Calculated properties

When Sn2Pb4S3Se3 (Cm, #8) (-1.5% (100) biaxial strain) is calculated with PET-OMAD-S (machine-learned potential), the volume is 26 Å³ per atom.

We ran rVV10 on C2N2O (Cmce) (remark: without LO-TO splitting) and found that its top optical phonon is 2285 cm⁻¹.

We ran MACE-MPA-0 (machine-learned potential) on MnCu2SiS3Se (Cm, #8) (same cell size and shape as Cu2CdSiS3Se) and found that its shear modulus (Hill average) is 25.13 GPa, its Young's modulus (Hill average) is 65.29 GPa, its Poisson's ratio (Hill average) is 0.299, its longitudinal speed of sound in a polycrystal is 4.740 km/s, its transverse speed of sound in a polycrystal is 2.539 km/s and its elastic Debye temperature is 308.4 K.

When MnNi6Zn (P-6m2) (-3.6% uniaxial strain along [1-100]) is calculated with r2SCAN meta-GGA, the mean transverse strain is 1.217 %.

We ran vdW-DF2 on Al2PtNi (P4/mmm, #123) and found that its calculated band gap is 0.0 eV.

We ran DFT-LDA on NO2 (P-1, #2) (under an applied pressure of 1.5 GPa) and found that its calculated smallest direct gap is 2.413 eV.

When InCd2AgS4 (Cm, #8) is calculated with GGA-PBEsol, the median energy of the optical transitions is 4.469 eV.

We ran HSE06+D3(BJ) on TiLi2Br6 (P-31m, #162) and found that its calculated band gap is 2.6 eV.

When HgZn3Se4 (Pmm2, #25) is calculated with r2SCAN meta-GGA, the mean electron mass is 0.09 electron masses.

We ran PET-OMat-S (machine-learned potential) on Pd6BBi2 (Fm-3m, #225) and found that its longitudinal speed of sound in a polycrystal is 3.457 km/s, its transverse speed of sound in a polycrystal is 1.189 km/s and its elastic Debye temperature is 156.6 K.

We ran GGA-PBEsol on GaPbBi2 (Fm-3m) and found that its lowest optical phonon at the zone centre (negative if imaginary) is 57.60 cm⁻¹.

We ran HSE06 hybrid DFT on Au2B2S2TeSe (C2, #5) and found that its mean distance from the Au site to its 4 nearest neighbours is 2.674 Å.

We ran MACE-MPA-0 (machine-learned potential) on Na2WBr6 (Fm-3m) and found that its volume is 32 Å³ per atom.

When Ag3Au (Pmm2, #25) is calculated with PET-OMAD-S (machine-learned potential), the shear modulus (Hill average) is 38.04 GPa, the Young's modulus (Hill average) is 103.8 GPa, the Poisson's ratio (Hill average) is 0.364, the longitudinal speed of sound in a polycrystal is 3.707 km/s, the transverse speed of sound in a polycrystal is 1.714 km/s and the elastic Debye temperature is 224.9 K.

We ran HISS on Sn3In2Cu3 (R-3m, #166) (remark: doubtful: it relaxed to a cell whose proportions differ from the given one's by over 8%) and found that its density of states within about 0.2 eV of the Fermi level is 0.265 states/eV per atom.

When C7H4I2Se (P21/m, #11) is calculated with r2SCAN+D3(BJ)-ATM (remark: without LO-TO splitting), the top optical phonon is 3170 cm⁻¹.

When Ni5Cd (P-62m, #189) is calculated with PBEsol+DMFT, the largest lasting moment of a d shell in the paramagnet is 0.309 μB, the largest instantaneous moment of a d shell is 1.016 μB and the mass enhancement of the quasiparticles is 2.307.

We ran HSE06 hybrid DFT on SnZn3Rh4 (I4/mmm, #139) and found that its density of states within about 0.2 eV of the Fermi level is 0.253 states/eV per atom.

We ran SevenNet-l3i5 (machine-learned potential) on BiLuO2 (R-3m, #166) and found that its shear modulus (Hill average) is 34.03 GPa, its Young's modulus (Hill average) is 92.21 GPa, its elastic constant C11 is 178.3 GPa, its elastic constant C12 is 77.76 GPa, its elastic constant C13 is 46.42 GPa and its elastic constant C33 is 259.7 GPa.

When ZnCd4S4Se (P1) (-1% uniaxial strain along [010]) is calculated with HSE06 hybrid DFT, the calculated band gap is 2.1 eV.

When Ag2Se3 (Fdd2, #43) is calculated with MACE-MPA-0 (machine-learned potential), the volume is 26 Å³ per atom.

We ran r2SCAN+D3(BJ) on SnSe2 (R-3m) and found that its energy of formation is -0.4 eV per atom. In experiments on SnSe2 (P-3m1), the formation enthalpy is -124.7 kJ/mol (298 K).

We ran PET-OMAD-S (machine-learned potential) on Ba2BiCl (R-3m) and found that its bulk modulus is 18 GPa.

When Cu5MnAs (P4/mmm, #123) (under an applied pressure of 20 GPa) is calculated with PBEsol+DMFT, the largest lasting moment of a d shell in the paramagnet is 3.436 μB and the largest instantaneous moment of a d shell is 3.579 μB.

When Pt5Cr (P4/mmm, #123) is calculated with TM, the density of states within about 0.2 eV of the Fermi level is 1.203 states/eV per atom, the spin polarisation near the Fermi level is 8.63 % and the largest spin moment on one atom is 0.964 μB.

When PbCuDy (F-43m, #216) is calculated with GGA-PBEsol, the net moment is 1.6 μB per atom.

When Ta2VPd9 (P4/mmm) is calculated with SevenNet-l3i5 (machine-learned potential), the volume is 15 Å³ per atom.

We ran HSE06 hybrid DFT on Co3WMo (Cc, #9) and found that its density of states within about 0.2 eV of the Fermi level is 0.632 states/eV per atom.

We ran r2SCAN meta-GGA on BaLaPd2As2 (P-3m1) and found that its energy of formation is -1.3 eV per atom.

We ran optPBE-vdW on Cd2InSbO6 (R3) (remark: without LO-TO splitting) and found that its top optical phonon is 648 cm⁻¹.

We ran GGA-PBEsol on monoclinic WZnO4 (+2% uniaxial strain parallel to [001]) and found that its volume is 11 Å³ per atom. When unstrained WZnO4 (P2/c) is measured, the volume is 11.03 Å³/atom (diffraction).

When FeSbO4 (I41md) is calculated with r2SCAN meta-GGA, the volume is 11 Å³ per atom.